1. ordered HfSe1.5Te0.5 (P3m1): PBE+D3(BJ) length of lattice vector a 3.742 angstrom, c-axis length 12.50 angstrom
2. zinc-blende aluminum monophosphide: GGA-PBEsol direction-averaged optical dielectric constant 8.335, direction-averaged n(0) 2.887, birefringence n_∥ − n_⊥ relative to the optic axis 0.000; vs measured: electronic permittivity = 7.5 (zinc-blende), refractive index = 3 (zincblende, at 500 nm)
3. ordered Mg0.5Zn0.5Se, (11-20)-oriented slab, about 10 Å thick, with O for the outermost Se: revPBE+D3(BJ) calculated min. direct gap 1.912 eV
4. ZnSiSb2(11-20) surface (R3m), 10.7 Å film: GGA-PBEsol electron work function 4.58 eV
5. CoNi2Cu (Pmm2), (110) surface, 8.0 Å film: GGA-PBEsol N(E) within ~0.2 eV of E_F 1.246 states/eV per atom, DOS spin polarization near E_F -70.59 %, largest on-site spin moment 1.761 μ_B
6. ordered W0.25Mo0.75Se1.5Te0.5 (Pm): PBE+D3(BJ) length of lattice vector a 5.759 angstrom, lattice parameter b 3.332 angstrom, c-axis length 13.09 angstrom, mass per unit volume 7.934 g/cm³, average nearest-neighbor distance 2.562 angstrom, ∠(a, c) of the conventional cell 90.03 deg
7. InAlO3 (R3c): HSE06@PBE calculated VBM–CBM gap 3.86 eV
8. CoCu (P2/m), (001) surface, 18.2 Å film: WC (remark: doubtful: it includes the strain energy of another functional's geometry) surface energy 2.30 J/m2
9. KFe2As2(101) surface (I4/mmm), 3.6 Å film: GGA-PBEsol total magnetic moment per atom 0.92 μB per atom
10. Co3Sn2S2 (R-3m): GGA-PBEsol N(E) within ~0.4 eV of E_F 0.537 states/eV per atom, DOS spin polarization near E_F 17.08 %, largest on-site spin moment 0.318 μ_B; vs measured: ordered moment = 0.3 μB (rhombohedral shandite, for Co, earlier transport measurements as cited)
11. alpha-scandium: DFT-LDA N(E) within ~0.2 eV of E_F 1.881 states/eV per atom, ⟨v_F⟩ 2.450 10⁵ m/s
12. Sb2SSeTe (R3m), sheet, 1 layer: PBE+D3(BJ) cleavage energy E_cl 0.41 J/m2
13. MnZnOS (P3m1): LDA+U total magnetic moment per atom 1.25 μB per atom
14. TiPtSi (F-43m), (110) surface, 6.3 Å film: revPBE (remark: doubtful: it includes the strain energy of another functional's geometry) surface energy 1.95 J/m2
15. boron nitride (P-6m2), nanosheet, 5 layers: DFT-LDA ionisation energy 6.06 eV
16. CoNi2Si6(100) surface (Immm), 3.8 Å film: GGA-PBE average nearest-neighbor distance 2.305 angstrom, extent of the slab's atomic coordinates along the surface normal 2.088 angstrom, minimum atomic pair distance r_min 2.298 angstrom
17. Nb5CN4(001) surface (I4/m), 6.6 Å film: r²SCAN electron work function 3.13 eV
18. Co4HfZrSi4 (C2/m), (010) surface, 3.7 Å film: r²SCAN (remark: doubtful: it includes the strain energy of another functional's geometry) surface energy 2.58 J/m2
19. Ta2V3Si (P63/mmc), (10-10) surface, 8.4 Å film: GGA-PBEsol average nearest-neighbor distance 2.488 angstrom, extent of the slab's atomic coordinates along the surface normal 7.226 angstrom, minimum atomic pair distance r_min 1.992 angstrom
20. Te6O11Br2 (Cmcm), Cl_{Br} center, 1 in 4: PBE+D3(BJ) length of lattice vector a 11.73 angstrom, lattice parameter b 6.901 angstrom, c-axis length 15.53 angstrom, average distance from the impurity site to the 19 nearest atoms 3.498 angstrom, relative change in volume per atom -0.778 %
21. PdZnAl4 (R-3m), neutral Zn-on-Pd antisite, 24-atom cell, from the pure elements: PET-OMAD-S (machine-learned potential) defect formation enthalpy ΔH_f 1.92 eV
22. 1T-platinum ditelluride, Te_{Pt}⁰ center, 27-atom cell: GGA-PBE N(E) within ~0.4 eV of E_F 0.426 states/eV per atom
23. CuSnO2 (P4mm): DFT-LDA cell volume per atom 14.8 A^3/atom
24. CsRbCl2 (P-3m1), (10-10) surface, 8.0 Å film: GGA-PBEsol electron affinity 1.71 eV
25. CuInTe2 (C2/m), (010) surface, 8.3 Å film: GGA-PBEsol N(E) within ~0.2 eV of E_F 0.543 states/eV per atom
26. In3PAs2(11-20) surface (P3m1), 4.2 Å film: PBE+D3(BJ) ionisation energy 5.07 eV
27. KMgBi, (100) film, about 7 Å thick (on the ordered crystal's own axes): GGA-PBEsol electron affinity 3.24 eV
28. HgGeSb2 (R3m), Si_{Sb} center (next to 3 Ge and 1 Hg), 25% Si: revTPSS N(E) within ~0.4 eV of E_F 0.325 states/eV per atom
29. SrZrN2 (R-3m), v_{Zr}⁰ center, 28-atom cell: DFT-LDA (remark: doubtful: the moment doesn't fit the electron count, so bands are partly filled on this k-mesh) total magnetic moment per cell 3.318 μ_B, largest on-site spin moment 0.296 μ_B
30. ordered Sc0.25Ga0.5Al0.25N (P-42m), Ge_{Al} center, 1 in 4: GGA-PBEsol length of lattice vector a 4.604 angstrom, c-axis length 4.515 angstrom, average distance from the impurity site to the 4 nearest atoms 1.901 angstrom, relative change in volume per atom 1.069 %
31. zinc-blende indium mononitride(110) surface, 8.8 Å film: GGA-PBEsol electron affinity 4.82 eV; vs measured: InN (P63mc): electron affinity = 5.8 eV (approximate value)
32. ZrSnS2Se2 (Pm), nanosheet, 2 layers: PBE+D3(BJ) cleavage energy E_cl 0.38 J/m2